formula	symmetry	system	theory	remark	work function Φ [eV]	experiment
PdCoO₂ delafossite	-	(11-20) face, slab thickness = 5.6 Å	r2SCAN	-	4.79	PdCoO2 (R-3m): work function = 7.8 eV (single crystal, (0001) face, scanning tunnelling microscopy)
Ni2 Si2 Y1	No. 139	(100) face, slab thickness = 7.9 Å	PBEsol	-	4.24	-
tetragonal WSi2	I4/mmm	(001) surface, 15.6 Å film	AM05	-	4.47	WSi2 (I4/mmm): work function = 4.7 eV (approximate mid-value of reported values)
fcc Ti	-	(001) face, slab thickness = 8.2 Å	PBEsol	-	4.15	Ti (P63/mmc): work function = 4.33 eV (approximate)
rhombohedral Bi	-	(11-20) face, slab thickness = 9.2 Å	PBE	-	4.07	Bi (R-3m): work function = 4.4 eV (average of many determinations)
Al3 Ir1 Rh2	No. 12	(001) face, slab thickness = 12.6 Å	PBEsol	-	5.02	-
Cr1 Te3 Zn2	No. 44	(010) face, slab thickness = 6.6 Å	PBE	-	4.88	-
Ag1 Cu1 In4	No. 97	(100) face, slab thickness = 13.7 Å	PBE	-	3.96	-
Ge1 Ni1 Si1	-	(110) surface slab, ca. 8 Å thick, outermost silicon exchanged for titanium	PBEsol	-	4.18	-
Cr1 Si1	No. 198	(001) face, slab thickness = 11.4 Å	r2SCAN	doubtful	4.46	Cr1 Si1 (P213): work function = 3.47 eV (298 K)
O2 Sn1	-	(010) surface slab, ca. 12 Å thick, outermost oxygen exchanged for selenium	PBEsol	-	4.78	-
Zr2HfSnTe8	P2/m	sheet, 1 layer	PBE	-	4.92	-
WC-type NbN	-	(11-20) face, slab thickness = 4.4 Å	PBE	-	3.76	NbN (phase not stated): work function = 3.92 eV
Al2 Ca3 Ga1 Sb1	No. 44	(100) face, slab thickness = 6.5 Å	PBE	-	3.53	-
B2 Fe1 V1	No. 38	(010) face, slab thickness = 7.5 Å	PBE	-	4.44	-
ordered SrCaSi₀.₅Ge₀.₅	No. 31	(100) face, slab thickness = 4.9 Å	PW91	-	2.10	-
Ge1 Se1	-	aluminum-for-germanium substitution (Al_{Ge}) in a sheet, 5.56% Al substitution	PBEsol	-	3.69	-
Heusler TiCo₂Mn	No. 225	(110) face, slab thickness = 8.3 Å	r2SCAN	doubtful	4.49	-
Zr	-	(10-11) film, about 10 Å thick	PBE	-	3.84	-
NaTl-type LiZn	-	(111) face, slab thickness = 14.2 Å	r2SCAN	-	2.95	-
In3 Lu1	No. 221	(111) face, slab thickness = 10.4 Å	PBEsol	-	4.12	-
W2CoPtP2	Pmn21	(100) surface, 7.9 Å film	PBE	-	4.92	-
ThCr2Si2-type BaRu₂As₂	-	(101) face, slab thickness = 11.9 Å	r2SCAN	-	4.19	-
ordered PtSSe₀.₅Te₀.₅	No. 8	(010) face, slab thickness = 7.5 Å	PBE	-	5.07	-